Computed values

NiAl in P213
functional: r2SCAN meta-GGA
average volume per atom: 12.0 Å³ per atom
measured: NiAl (Pm-3m): volume 11.96 Å³/atom (diffraction)